First-principles data

## NiAs-type CoSb (space group P63/mmc)
r2SCAN results
average volume per atom: 16.5 Å^3/atom
experiment: volume = 17.03 Å³/atom (diffraction)

## XeICl (space group P21/c)
r²SCAN+rVV10 results
average volume per atom: 44.1 Å^3/atom

## CuGaCl4 (space group P-42c)
r2SCAN results
average volume per atom: 24.9 Å^3/atom
experiment: volume = 24.90 Å³/atom (288 K, diffraction)

## TiReTc (space group P3m1)
r2SCAN results
average volume per atom: 14.7 Å^3/atom

## α-ZrNBr
r²SCAN+rVV10 results
average volume per atom: 21.5 Å^3/atom
experiment: volume = 21.37 Å³/atom (diffraction)

## Sn3O4 (space group P21/c)
r2SCAN results
average volume per atom: 16.8 Å^3/atom

## MgGa2Te4 (space group I-4)
r2SCAN results
average volume per atom: 32.7 Å^3/atom

## CH (space group P-3m1)
r2SCAN results
average volume per atom: 6.8 Å^3/atom

## BaSrTi2O6 (space group Cm)
HSE06 results
average volume per atom: 12.4 Å^3/atom

## SnSiP (space group P-3m1)
vdW-DF-cx results
average volume per atom: 21.9 Å^3/atom

## CsKNa (space group Imma)
r²SCAN+rVV10 results
average volume per atom: 72.5 Å^3/atom

## LiMg2Sn2 (space group R-3m)
r2SCAN results
average volume per atom: 23.4 Å^3/atom

## Rb2NiP (space group P-3m1)
r²SCAN+rVV10 results
average volume per atom: 30.2 Å^3/atom

## Sr2MgH6 (space group P-3m1)
r2SCAN results
average volume per atom: 12.1 Å^3/atom

## BaMgSb2 (space group P21/m)
r²SCAN+rVV10 results
average volume per atom: 32.4 Å^3/atom

## CuZnGe (space group F-43m)
PBEsol results
average volume per atom: 15.4 Å^3/atom

## SnS2 (space group R-3m)
r²SCAN+rVV10 results
average volume per atom: 23.1 Å^3/atom

## CuCd2GaTe4 (space group I-42m)
HSE06 results
average volume per atom: 31.4 Å^3/atom

## MgTiB4 (space group Immm)
r2SCAN results
average volume per atom: 9.0 Å^3/atom

## YbIrH3 (space group Pm-3m)
r2SCAN results
average volume per atom: 9.8 Å^3/atom

## YNiBC (space group P4/nmm)
r2SCAN results
average volume per atom: 12.0 Å^3/atom

## CsAl2S3Br (space group C2)
r²SCAN+rVV10 results
average volume per atom: 31.3 Å^3/atom

## ScNi4Be8 (space group I4/mmm)
r2SCAN results
average volume per atom: 9.7 Å^3/atom

## LiRh (space group P-6m2)
r2SCAN results
average volume per atom: 13.1 Å^3/atom

## Cs2Hg5Cd (space group Amm2)
r²SCAN+rVV10 results
average volume per atom: 35.1 Å^3/atom

## NaZrCl4 (space group P2/m)
HSE06+D3 results
average volume per atom: 23.6 Å^3/atom

## La2C2I (space group C2/c)
r2SCAN results
average volume per atom: 24.4 Å^3/atom

## Cs2S2O5 (space group C2/c)
r²SCAN+rVV10 results
average volume per atom: 21.6 Å^3/atom

## LiPt2 (space group Fd-3m)
PBEsol results
average volume per atom: 16.5 Å^3/atom
experiment: volume = 18.29 Å³/atom (diffraction)

## Pb(OH)Br (space group Pnma)
r2SCAN results
average volume per atom: 19.3 Å^3/atom

## TiNI (space group P42/nmc)
r²SCAN+D4 results
average volume per atom: 21.2 Å^3/atom
experiment: TiNI (Pmmn): volume = 20.68 Å³/atom (diffraction)

## RbBr2F (space group P4/mmm)
r2SCAN results
average volume per atom: 29.8 Å^3/atom